DFT results

Crystal  Space group  Functional  Volume [Å³ per atom]  observed
Na<sub>3</sub>VO<sub>2</sub>(HIO<sub>6</sub>)·5H<sub>2</sub>O  P-1, No. 2  r2SCAN+rVV10  9.6  -
Cs<sub>2</sub>NiPdF<sub>6</sub>  R-3m, No. 166  r2SCAN+U  16.8  -
Cs<sub>4</sub>KLiGa<sub>2</sub>F<sub>12</sub>  R-3m, No. 166  r²SCAN  17.6  -
Rh<sub>2</sub>PbBi<sub>3</sub>  Pm, No. 6  r²SCAN  24.7  -
Li<sub>11</sub>Ga<sub>3</sub>  P2/m, No. 10  GGA-PBE  16.5  -
Mg2Ga5  I4/mmm  GGA-PBE  19.4  -
Pt<sub>4</sub>AlSi  R-3m, No. 166  r²SCAN  15.7  -
Cr2VMoO8  P1  r2SCAN+U  11.8  -
K2HgSnTe4  I-42m, no. 121  HSEsol  33.5  -
orthorhombic NaMnO<sub>2</sub>  -  r2SCAN+U+rVV10  10.6  volume 10.84 Å³/atom (diffraction)
BaMg<sub>2</sub>As<sub>2</sub>  I4/mmm, No. 139  GGA-PBE  26.1  -
Ca6MgCu2  Immm  r²SCAN  31.2  -
Cs<sub>2</sub>PdBr<sub>4</sub>Cl<sub>2</sub>  I4/mmm, No. 139  r2SCAN+rVV10  31.5  -
Mg(OH)<sub>2</sub>  Fdd2, No. 43  r2SCAN+D3  7.2  Mg(OH)2 (P-3m1): volume 8.20 Å³/atom (diffraction)
Gd<sub>2</sub>AlGe<sub>6</sub>  C2/m, No. 12  r²SCAN  20.4  -
Ba<sub>2</sub>CaI<sub>6</sub>  Fm-3m, No. 225  r2SCAN+rVV10  41.1  -
NbMoB3  Cmcm  GGA-PBE  9.7  -
K2UTe3  C2/m, no. 12  r2SCAN+rVV10  37.4  volume 37.38 Å³/atom (diffraction)
NaMg<sub>2</sub>InTe<sub>4</sub>  I-42m, No. 121  r2SCAN+rVV10  35.4  -
Ba2HoBiO6  Fm-3m  GGA-PBE  16.2  -
BaBOF<sub>3</sub>  P2<sub>1</sub>, No. 4  r²SCAN  12.8  BaBOF3 (Pnma): volume 14.17 Å³/atom (diffraction)
MnGeTe2  P4/nmm  r2SCAN+rVV10  28.3  -
Cu<sub>2</sub>Be<sub>7</sub>Te<sub>8</sub>  Imm2, No. 44  r²SCAN  22.4  -
CdUO<sub>4</sub>  Cmmm, No. 65  r²SCAN  14.2  volume 14.09 Å³/atom (diffraction)